DFT results

We ran r2SCAN+rVV10 on NaMgSb in F4̄3m and found that its E_f is -0.58 eV atom⁻¹.
When NiAs-type baria in P6₃/mmc is calculated with DFT-r2SCAN, the net magnetization is 0.00 μB/atom.
When LiAs₃O₈ in C2/m is calculated with r2SCAN+rVV10, the mass density is 5.47 g/cc, the E_compound − E_competing phases is 31 meV per atom and the cohesive energy per atom is 4.24 eV atom⁻¹.
We ran PBEsol ΔSCF on CaGd₂Al₄SiO₁₂ in I4₁/acd and found that its Stokes shift of the Ce³⁺ emission is 0.26 eV.
We ran DFT-r2SCAN on Lu₈O₁₁ in P1̄ and found that its mass density is 9.41 g/cc, its E_compound − E_competing phases is 28 meV per atom and its cohesive energy per atom is 7.16 eV atom⁻¹.
We ran DFT-HSE06 on Bi₂O₃ (bismuth sesquioxide) in P4̄2₁c and found that its theoretical E_gap is 2.86 eV. In experiments on Bi2O3 (P-421c), the band gap is 2.58 eV (β, tetragonal).
When La₃Ga₂CrO₉ in C2 is calculated with r2SCAN+U, the V/N is 11.8 Å3/atom.
We ran DFT-r2SCAN on the (511) surface of W8MnAl in Cmmm and found that its surface energy is 3.13 J m⁻².
We ran DFT-HSE06 on Ba₂Ti₂Si₃O₁₂ in P2₁3 and found that its theoretical E_gap is 4.82 eV.
When BeAl₂SiN₄ in Pc is calculated with a calculation of effective masses (r2SCAN on HSE06's structure, without spin-orbit coupling), the electron DOS mass is 0.96 m_e, the m*_DOS,h is 1.69 m_e, the average hole effective mass is 1.08 m_e, the minimum energy separation to the next conduction band for states near the CBM is 0.14 eV, the smallest principal value of the conduction-band effective mass tensor is 0.39 m_e and the heaviest principal electron mass is 0.61 m_e.
We ran RPBE against the same structure relaxed again on Ca3MnN3 in P63/m (compare: structure) and found that its RPBE energy above the lower-energy polymorph in the attempt's report is 13 meV per atom.
We ran DFT-HSE06 on GdAg₈Hg₁₅ZnB₇Se₃₂ in P1 and found that its theoretical E_gap is 1.14 eV.
When Ho₂ScOs₇B₂ in R3m is calculated with DFT-r2SCAN (remark: 4f moments left out), the net magnetization is 0.00 μB/atom.
When Ca₂PdAu in P4/mmm is calculated with DFT-r2SCAN, the K0 is 57 GPa.
We ran DFT-HSE06 on Ba₃ZnTa₂O₉ (barium zinc tantalum oxide) in P3̄m1 and found that its V/N is 13.7 Å3/atom.
We ran DFT-r2SCAN on CuZnNiTeO₆ in Ibca and found that its E_f is -1.16 eV atom⁻¹.
When RbSbO3 in Pnn2 is calculated with DFT-HSE06, the theoretical E_gap is 3.76 eV.
We ran DFT-r2SCAN on the (001) facet of MgZn₇Sc₄Ti₈Ta₄O₄₀ in P2 and found that its surface energy is 0.92 J m⁻².
When MoSiO5 in Pnma is calculated with r2SCAN+U+rVV10, the theoretical E_gap is 2.71 eV.
We ran DFT-r2SCAN on the (101) facet of Ni₂IrPt in P4/mmm and found that its E_vac − EF is 4.93 eV.
When RhCu₂Be₃ in P4/mmm is calculated with DFT-r2SCAN, the mass density is 7.12 g/cc, the E_compound − E_competing phases is 39 meV per atom, the cohesive energy per atom is 4.41 eV atom⁻¹ and the N(EF) is 0.27 per eV per atom.
We ran G0W0 with spin-orbit coupling on Na₃AuTe₂Br₁₂ in P1̄ and found that its theoretical E_gap is 3.24 eV.
We ran DFT-r2SCAN on Ti₁₁Si₆Te₂ in Cmce (remark: the magnetic order is undecided) and found that its largest atom-resolved magnetic moment is 0.18 μ_B, its μ0M is 0.00 T, its abs((N_↑ − N_↓)/(N_↑ + N_↓)) at EF is 0.00 % and its lowest energy among non-FM spin configurations, referenced to FM is -2 meV per magnetic atom.
When the (101) facet of Li₃SbS₄ (lithium tetrathioantimonate) in I4̄2m is calculated with the study of adsorption in HSE06+D4 (starting from r2SCAN+rVV10's structures), the hydrogen adsorption energy E_ads at the HSE06-D4 level is 0.43 eV.
We ran r2SCAN+rVV10 on Ag₂HgSnTeS₃ in Cm and found that its net magnetization is 0.00 μB/atom.
When Cs₂WO₄ (caesium tungstate) in Pnma is calculated with r2SCAN+rVV10, the theoretical E_gap is 5.60 eV.
We ran r2SCAN0 on Sr₁₆AuZr₇O₃₂ in P1̄ and found that its mass density is 5.38 g/cc and its E_compound − E_competing phases is 45 meV per atom.
When Sr₅Si₂BrF in I4/mcm is calculated with DFT-r2SCAN, the V/N is 31.9 Å3/atom.
We ran r2SCAN+U+rVV10 on BaNi3Co2O10 in Cmcm and found that its E_f is -1.23 eV atom⁻¹.
We ran DFT-HSE06 on ScVO₄ (scandium orthovanadate) in Cmcm and found that its theoretical lowest direct bandgap is 4.65 eV. Measurements on ScVO4 (I41/amd) find an optical gap of 3.49 eV (77 K, lowest band of the luminescence excitation spectrum).
We ran r2SCAN+rVV10 on Ge₃SeS₂ in Pnma and found that its V/N is 22.1 Å3/atom.
We ran DFT-r2SCAN on TiTaCo₃Ga in P3m1 and found that its K0 is 197 GPa.